Ca2InN (Cmcm): calculated and measured properties

### Volume
| source | value | notes |
|---|---|---|
| r²SCAN+rVV10 | 21.65 Å³/atom | calculated |
| PET-MAD-S 1.6 (machine-learned potential) | 21.97 Å³/atom | calculated |
| PET-OMAD-S (machine-learned potential) | 21.39 Å³/atom | calculated |
| WC | 21.45 Å³/atom | calculated |
| LDA | 20.42 Å³/atom | calculated |
| PBE | 22.41 Å³/atom | calculated |
| r²SCAN | 21.98 Å³/atom | calculated |
| PBEsol | 21.34 Å³/atom | calculated |
| PET-OMat-S (machine-learned potential) | 22.49 Å³/atom | calculated |
| experiment | 22.16 Å³/atom | diffraction |

### Band gap
| source | value | notes |
|---|---|---|
| rev-vdW-DF2 | 0.00 eV | calculated |
| PBE | 0.00 eV | calculated |
| r²SCAN+rVV10 | 0.00 eV | calculated |
| PBEsol | 0.00 eV | calculated |
| r²SCAN | 0.00 eV | calculated |
| WC | 0.00 eV | calculated |
| vdW-DF-cx | 0.00 eV | calculated |
| LDA | 0.00 eV | calculated |
| HSE06 | 0.00 eV | calculated |
| experiment | 0 eV | a metal, no gap |

### Superconducting temperature
| source | value | notes |
|---|---|---|
| isotropic Eliashberg theory in PBEsol | 1.6 K | calculated |
| r²SCAN, by Allen and Dynes formula | 3.3 K | calculated |
| anisotropic Eliashberg theory in PBEsol | 2.3 K | calculated |
| r²SCAN | 2.9 K | calculated |
| r²SCAN, by McMillan's formula | 3.1 K | calculated |
| anisotropic Eliashberg theory in r²SCAN | 3.9 K | calculated |
| isotropic Eliashberg theory in r²SCAN | 2.9 K | calculated |
| experiment | 0.6 K | from the heat capacity's jump, on a polycrystal |